Computed values

GW (G₀W₀@PBE) gives 2H-tungsten diselenide (-4.5% biaxial strain in the (0001) plane) a computed band-gap energy of 1.1 eV. As measured, unstrained WSe2 (layer-type, P63/mmc) has a band gap of 1.2 eV.
PBEsol gives tetragonal MgLa2Ge2 (P4/mbm) (-2% uniaxial strain along [110]) a computed band-gap energy of 0.0 eV.
RPBE gives tetragonal Na2Mn2AsSb (P4mm) a computed band-gap energy of 0.2 eV.
PBEsol gives an atomically thin sheet of WMoReS6 (+2.4% uniaxial strain in its plane, at right angles to a shortest lattice vector, other dimensions held) a computed band-gap energy of 0.0 eV.
PBEsol predicts that rhombohedral Ti4WC5 (R-3m) (+2% uniaxial strain along [0001]) has a computed band-gap energy of 0.0 eV.
r2SCAN gives rutile tantalum dioxide a computed band-gap energy of 0.0 eV. Experiment gives TaO2 (P42/mnm) a band gap of 0.3 eV (film, spectroscopic ellipsometry).
PBEsol gives monoclinic FeCr2Se4 (C2/m) (+3% biaxial strain in the (010) plane, other dimensions held) a computed band-gap energy of 0.0 eV.
GW (G₀W₀@PBE) predicts that hexagonal WMoSe4 (P-6m2) (+2.4% biaxial strain in the (0001) plane) has a computed band-gap energy of 1.1 eV. Experiment gives Mo0.5W0.5Se2 (monolayer, P63/mmc) an optical gap of 1.63 eV (monolayer, 12 K, photoluminescence).
LDA predicts that trigonal Ga2AlP3 (P3m1) (-2% uniaxial strain along [0001]) has a computed band-gap energy of 1.3 eV.
PBEsol predicts that orthorhombic CaBiI (Fmmm) has a computed band-gap energy of 0.0 eV.
PBE predicts that rhombohedral LiBiSe2 (R-3m) has a computed band-gap energy of 1.0 eV.
LDA predicts that fluorite-type cobalt disilicide (Fm-3m) (-3% biaxial strain in the (001) plane) has a computed band-gap energy of 0.0 eV.
PBE gives cubic Cs2IBr (Fm-3m) (-0.8% biaxial strain in the (001) plane) a computed band-gap energy of 3.9 eV.
optB88-vdW gives rock salt indium nitride (on the lattice of HfN) a computed band-gap energy of 0.6 eV. When unstrained InN (P63mc) is measured, the band gap is 0.68 eV (300 K, direct).
HSE06@PBE gives tetragonal MgZnS2 (P-4m2) a computed band-gap energy of 3.8 eV.
HSE03 predicts that orthorhombic NaCuH2S2 (Pccm) (-0.5% biaxial strain in the (010) plane) has a computed band-gap energy of 2.8 eV.
rVV10 gives BN (P63/mmc) a computed band-gap energy of 3.6 eV. Experimentally, it has a band gap of 6.0 eV (hexagonal).
WC gives cubic lutetium dihydride (-1% biaxial strain in the (111) plane) a computed band-gap energy of 0.0 eV. Experimentally, unstrained LuH2 (Fm-3m) has a band gap of 0 eV (a metal, no gap).
HSE06@PBE predicts that tetragonal TaSbO5 (I4mm) has a computed band-gap energy of 3.6 eV.
B3LYP gives monoclinic Zr2TiGeO8 (Cm) (at 20 GPa) a computed band-gap energy of 5.4 eV.
HSE06 gives tetragonal Pb3SnTi2O9 (P4mm) a computed band-gap energy of 2.3 eV.
HSE06 gives monoclinic CrPS4 (chromium thiophosphate) (C2/m) (spins ferromagnetic) a computed band-gap energy of 2.0 eV. In the lab, CrPS4 (C2/m) shows an optical gap of 1.4 eV (optical absorption edge).
RPBE predicts that orthorhombic Cs3RbCl4 (Cmmm) has a computed band-gap energy of 5.2 eV.
HSEsol predicts that ScY2Al3N6 (P3m1) has a computed band-gap energy of 3.4 eV.
HSE06@PBE predicts that trigonal InGaN2 (P3m1) has a computed band-gap energy of 1.3 eV. In the lab, In0.5Ga0.5N (alloy, wurtzite, P63mc) shows a band gap of 1.75 eV (film, 295 K, optical absorption).
PBEsol gives CsSr2AsCl2 (P-6m2) (+0.75% shear strain between [0001] and [1-100]) a computed band-gap energy of 0.5 eV.
WC predicts that Na2BaMgPNO8 (P3) has a computed band-gap energy of 4.4 eV.
r2SCANh gives rhombohedral AgHF2 (silver bifluoride) (R-3m) (on the lattice of NaHF2) a computed band-gap energy of 2.7 eV.
PBE gives monoclinic Hf2NbTi3C6 (C2/m) (-2.4% biaxial strain in the (001) plane) a computed band-gap energy of 0.0 eV.
PBE0@PBE gives monoclinic HgZn7Te8 (Pm) (+3% biaxial strain in the (010) plane, other dimensions held) a computed band-gap energy of 2.0 eV.
HSE06 predicts that tetragonal YIn4N5 (I4/mmm) has a computed band-gap energy of 0.8 eV.
r2SCAN+rVV10 predicts that AuCu2Pt (F-43m) has a computed band-gap energy of 0.0 eV.